Simulation summary

When AuPbSb (F-43m) is calculated with MS-B86bl, the density of states within about 0.2 eV of the Fermi level is 0.307 states/eV per atom and the mean Fermi velocity is 7.268 10⁵ m/s. We ran SevenNet-0 (machine-learned potential) on barium hexafluorostannate (BaSnF6) (R-3m) (+2% uniaxial strain along [11-20]) and found that its volume is 16.1 Å³/atom. We ran TPSS on Ti6Nb2Pd3Pt (I4mm) (remark: doubtful: it includes the strain energy of another functional's geometry) and found that its energy of mixing from Ti3NbPd2 and Ti3NbPt2 in the P4/mmm structure is -7.222 meV/atom. We ran r²SCAN on InMnAgTe3 (P1) (-3% biaxial strain in the (100) plane) and found that its highest zone-centre vibration of the computed cell is 204.4 cm⁻¹, its largest spin moment on one atom is 4.429 μB, its energy relative to the unstrained cell is 9.347 meV/atom and its mean in-plane stress, positive in tension is -1.499 GPa. When Al2Ga3InAs6 (Pmm2) is calculated with GFN1-xTB (tight binding), the volume is 23.4 Å³/atom. We ran LDA on SnAlBaH (P3m1) (remark: without LO-TO splitting) and found that its top optical phonon is 1280 cm-1. We ran PBEsol on KRbZnSe2 (Ima2) and found that its mean electronic relative permittivity is 4.391 and its long-wavelength refractive index (mean over directions) is 2.095. When SnTiS4 (P3m1) (-1% biaxial strain in the (0001) plane) is calculated with r2SCAN+D3(BJ), the lowest optical phonon at the zone centre (negative if imaginary) is 26.72 cm⁻¹. When TiRuRhIn (F-43m) is calculated with revTPSS, the energy of formation is -0.59 eV/atom. When Rb4RhO4 (C2/m) is calculated with SCAN+rVV10 (remark: doubtful: it includes the strain energy of another functional's geometry), the energy of formation is -1.38 eV/atom. When MgLi2GeSe2S2 (C2) is calculated with PBEsol, the volume is 22.3 Å³/atom. We ran PET-MAD-S 1.6 (machine-learned potential) on TlKGeCl5Br (Imm2) (remark: without LO-TO splitting) and found that its top optical phonon is 301 cm-1. We ran PBEsol on In4Ni2Y (I4/mmm) and found that its elastic constant C33 is 157.6 GPa, its elastic constant C44 is 17.85 GPa, its Poisson's ratio (Hill average) is 0.388, its longitudinal speed of sound in a polycrystal is 3.800 km/s, its transverse speed of sound in a polycrystal is 1.624 km/s and its elastic Debye temperature is 204.7 K. When CoSrO2 (P3121) is calculated with SCAN+rVV10, the net moment is 0.75 μB/atom. When La5YAu4Cd2 (I4mm) is calculated with LDA (remark: doubtful: it includes the strain energy of another functional's geometry), the energy of formation is -0.58 eV/atom. We ran PBEsol on NiCoIn2Sb2 (R3m) (+1% biaxial strain in the (10-10) plane) and found that its volume is 19.5 Å³/atom. We ran PBEsol on In3Hg3AsP2Se3 (Cm) and found that its energy of formation is -0.22 eV/atom. When ScNaS2 (R3m) is calculated with PET-OMat-S (machine-learned potential), the bulk modulus is 51 GPa. When LaCsTe2 (R3m) (+2.4% uniaxial strain along [11-20]) is calculated with r²SCAN, the calculated band gap is 2.09 eV. We ran HSE06 on ZnCu2SiSeSTe2 (Cm) and found that its highest zone-centre vibration of the computed cell is 442.4 cm⁻¹ and its energy of mixing from Cu2ZnSiS2Te2 and Cu2ZnSiSe2Te2 in the Fmm2 structure is -1.030 meV/atom. When CoK2F2Br2 (C2/m) (+2% biaxial strain in the (001) plane, other dimensions held) is calculated with PBEsol (remark: without LO-TO splitting), the top optical phonon is 446 cm-1. We ran SevenNet-0 (machine-learned potential) on TaBa2NO3 (Cmcm) and found that its energy of formation is -2.52 eV/atom. When ordered Hf0.75Zr0.25O2 (P-43m) is calculated with PBEsol, the energy of formation is -3.61 eV/atom. We ran LDA on 2H-tungsten diselenide (remark: without LO-TO splitting) and found that its top optical phonon is 309 cm-1. In experiments on it, the highest zone-centre phonon is 310 cm⁻¹ (resonant Raman scattering).